In the lab, CsNiF3 (P63/mmc) shows an ordered moment of 2.26 μB (for Ni, neutron diffraction). When hexagonal CsNiF3 in P63/mmc (spins alternating (0001) planes) is calculated with r²SCAN+rVV10, the largest spin moment on one atom is 1.735 μB and the energy relative to the ferromagnetic start is 8.68 meV per Ni atom.
We ran HSE06 on tetragonal iron oxide (Fe4O5) in I4/m, tetragonal and found that its largest spin moment on one atom is 3.992 μB.
When UPt2Si2 (P4/nmm) is measured, the ordered moment is 1.67 μB (for U). We ran PBEsol on UPt2Si2 in I4/mmm and found that its largest spin moment on one atom is 1.944 μB.
When monoclinic strontium magnesium nickel fluoride (SrMg2NiF8) in P2/m, monoclinic is calculated with SOGGA, the largest spin moment on one atom is 1.690 μB.
When orthorhombic U3O8 (triuranium octoxide) in Cmmm, orthorhombic (+1.5% biaxial strain in the (010) plane) is calculated with PBEsol, the largest spin moment on one atom is 0.640 μB, the energy relative to the unstrained cell is 7.888 meV/atom and the mean in-plane stress, positive in tension is 5.328 GPa.
We ran r²SCAN on Sr2RuAlO6 in Fm-3m (+2% biaxial strain in the (001) plane) (remark: not the ground state) and found that its largest spin moment on one atom is 1.971 μB, its energy relative to the unstrained cell is 8.948 meV/atom and its mean in-plane stress, positive in tension is 6.274 GPa.
When monoclinic MnBa2P2O8 in C2/m, monoclinic (+1.6% biaxial strain in the (001) plane, other dimensions held) is calculated with HSE06, the largest spin moment on one atom is 4.376 μB, the energy relative to the unstrained cell is 4.246 meV/atom and the mean in-plane stress, positive in tension is 2.460 GPa.
We ran mBEEF on orthorhombic HfMn2TeO8 in Cmmm, orthorhombic (spins alternating (001) planes) and found that its largest spin moment on one atom is 3.712 μB and its energy relative to the ferromagnetic start is -372.5 meV per Mn atom.
We ran TASK on InMgTiCl6 in P312 (on the lattice of InCdTiCl6) and found that its largest spin moment on one atom is 0.863 μB.
When rhombohedral AmRbO2F2 in R-3m, rhombohedral is calculated with HSE12s (remark: doubtful: the run may have ended in a false, metastable or unconverged electronic or spin state), the largest spin moment on one atom is 3.616 μB.
When trigonal FeBaS2O8 in P-3m1, trigonal (+1.5% uniaxial strain along [0001]) is calculated with PBEsol, the largest spin moment on one atom is 3.496 μB, the energy relative to the unstrained cell is 0.572 meV/atom and the uniaxial stress, positive in tension is 0.861 GPa.
When trigonal vanadium tin telluride (VSn4Te10) in P-3m1, trigonal is calculated with HSEsol, the largest spin moment on one atom is 2.227 μB.
When inverse Heusler AlCoMn2 is calculated with PBEsol (remark: doubtful), the largest spin moment on one atom is 2.376 μB.
We ran HSE06 on monoclinic vanadium hafnium oxide (V2Hf2O7) in C2/m, monoclinic and found that its largest spin moment on one atom is 1.879 μB.
When trigonal Sn4VS6Se4 in P3m1, trigonal is calculated with HISS, the largest spin moment on one atom is 1.944 μB.
We ran PBEsol on orthorhombic CrAs2 (chromium diarsenide) in Pnn2, orthorhombic (at 7.5 GPa) and found that its largest spin moment on one atom is 1.887 μB.
Experiment gives FeGaO3 (Pc2_1n, Pna21) an ordered moment of 3.9 μB (for Fe, Fe1 site). We ran r²SCAN on hexagonal FeGaO3 (gallium ferrite) in P63/mmc, hexagonal (spins up-down-up-down) and found that its largest spin moment on one atom is 4.169 μB and its energy relative to the parallel start is -1.470 meV per Fe atom.
When rhombohedral potassium samarium oxide (KSmO2) in R-3m, rhombohedral (+1.5% uniaxial strain along [11-20]) is calculated with r²SCAN, the largest spin moment on one atom is 4.870 μB.
We ran r²SCAN on rhombohedral ruthenium gallium chloride (RuGaCl6) in R-3, rhombohedral (+1.5% biaxial strain in the (0001) plane) and found that its largest spin moment on one atom is 0.759 μB, its energy relative to the unstrained cell is 1.915 meV/atom and its mean in-plane stress, positive in tension is 0.956 GPa.
We ran PBEsol+U on Rb2UBr6 in Fm-3m (+4.5% biaxial strain in the (001) plane) and found that its largest spin moment on one atom is 2.099 μB.
We ran HSE06 on cubic vanadium indium fluoride (VInF3) in Pm-3m, cubic and found that its largest spin moment on one atom is 2.698 μB and its median energy of the optical transitions is 8.007 eV.
When Eu2Zn7Al in P-4m2 (-1% uniaxial strain along [110]) is calculated with PBEsol, the largest spin moment on one atom is 6.723 μB, the energy relative to the unstrained cell is 0.369 meV/atom and the uniaxial stress, positive in tension is -0.652 GPa.
When zircon-type gadolinium vanadate (-0.8% uniaxial strain along [001]) is calculated with r²SCAN, the largest spin moment on one atom is 6.751 μB, the energy relative to the unstrained cell is 0.802 meV/atom and the uniaxial stress, positive in tension is -2.200 GPa.
When rhombohedral titanium rhodium cobalt germanide (TiRhCoGe) in R3m, rhombohedral (+1.6% biaxial strain in the (0001) plane) is calculated with MS1, the largest spin moment on one atom is 1.582 μB.
In the lab, unstrained BiFeO3 (perovskite, R3c) shows an ordered moment of 3.7 μB (for Fe, neutron diffraction). We ran PBEsol+U on super-tetragonal bismuth ferrite (-1.2% uniaxial strain along [110]) and found that its largest spin moment on one atom is 3.985 μB.
When NaCrHfTe4 in Cm (spins alternating (010) planes) is calculated with HISS, the largest spin moment on one atom is 3.519 μB.
When orthorhombic hafnium tantalum titanium oxide (Hf2TaTiO8) in C222, orthorhombic is calculated with r²SCAN, the largest spin moment on one atom is 0.824 μB.
Measurements on unstrained Fe2O3 (α, corundum, R-3c) find an ordered moment of 5 μB (for Fe). We ran r²SCAN on Rh2O3(II)-type ferric oxide (-0.75% biaxial strain in the (100) plane) and found that its largest spin moment on one atom is 4.177 μB, its energy relative to the unstrained cell is 1.118 meV/atom and its mean in-plane stress, positive in tension is -2.269 GPa.
When rhombohedral intermetallic Eu3Pt2Al7 in R-3m, rhombohedral is calculated with PBE+U, the largest spin moment on one atom is 6.740 μB.
When monoclinic CuP2MoSe6 in C2/c, monoclinic is calculated with rev-vdW-DF2, the largest spin moment on one atom is 2.039 μB and the energy relative to the C2 order is 0.060 meV/atom.
We ran r²SCAN0 on monoclinic MnCu2SiS3Se in Cm, monoclinic (at 7.5 GPa) and found that its largest spin moment on one atom is 4.474 μB.
We ran r²SCAN+rVV10 on tetragonal cesium manganese chloride (Cs3MnCl5) in I4/mcm, tetragonal and found that its largest spin moment on one atom is 4.373 μB.